First-principles data

formula  symmetry  system  method  remark  result  experimental value
Si₄C₃Ge  Amm2, #38  In_Si center (next to 4 C), 1 in 16  DFT-LDA  -  density of states N(E) averaged over approximately EF ± 0.4 eV 0.078 states/eV per atom  -
rhombohedral In₂O₃(0001) surface  -  14.6 Å film  DFT (PBE)  -  EA 5.35 eV  In2O3 (Ia-3): electron affinity 4.5 eV
TaW(100) surface  Cmmm, #65  9.6 Å film  DFT (PBE)  -  density of states N(E) averaged over approximately EF ± 0.2 eV 1.215 states/eV per atom  -
Ti2SnN3Br  P4/mmm  -  PET-OMat-S (machine-learned potential)  -  ΔHf -0.65 eV per atom  -
ZrTe2  P-3m1  -  r2SCAN meta-GGA  -  density of states N(E) averaged over approximately EF ± 0.2 eV 0.274 states/eV per atom; average band velocity magnitude at EF 5.133 10⁵ m/s  -
NbCoNiSi₂  I-4m2, #119  -  DFT (PBEsol)  -  net magnetization 0.05 μB per atom  -
ScPb₂NbO₆  Pmm2, #25  -  HSEsol  -  calculated band gap 3.40 eV  ScPb2NbO6 (alloy, Pm-3m): band gap 3.2 eV (optical absorption edge)
SnGeSi₆O₁₆  Fmmm, #69  -  AM05  -  average volume per atom 8.6 A^3/atom  -
Na₂TaNbO₆  R3, #146  -  DFT (PBE)  -  average electronic part of the relative permittivity 5.194; polarization-averaged long-wavelength refractive index 2.279; birefringence n∥ − n⊥ relative to the optic axis -0.043  -
CSiO₄  I4₁md, #109  As_O center (1-fold site), 1 in 16  SevenNet-0 (machine-learned potential)  -  substitution energy 5.46 eV  -
Mg₂CdZnO₄  P4/mmm, #123  N_O center (next to 2 Cd and 4 Mg), 1 in 16  DFT (PBEsol)  doubtful  total spin magnetic moment of the cell 0.292 μ_B; highest spin moment of any atom 0.090 μ_B  -
W₂Mo₂Se₃Te₅  Pm, #6  -  PBE+D3(BJ)  -  ΔHf -0.27 eV per atom  -
SnGe₂Si₃N₈  Pm, #6  neutral Sn_Si center (site 3 of 3), 28-atom cell, from the pure elements  MACE-MPA-0 (machine-learned potential)  -  formation enthalpy 2.88 eV  -
W₂GeSi₃  -  thin film exposing the (010) face, about 12 Å thick ({110} on the underlying tetragonal axes)  DFT (PBE)  -  density of states N(E) averaged over approximately EF ± 0.2 eV 0.564 states/eV per atom  -
wurtzite CdS(10-10) surface  -  3.6 Å film  PBE+D3(BJ)  -  specific surface energy 0.47 J m-2  -
HfZr₃O₈  Amm2, #38  neutral Hf_Zr center (site 1 of 2), 24-atom cell  DFT (PBE)  -  calculated largest spacing between adjacent energy levels near the Fermi level 4.200 eV; calculated E_LUMO − E_HOMO 4.200 eV  -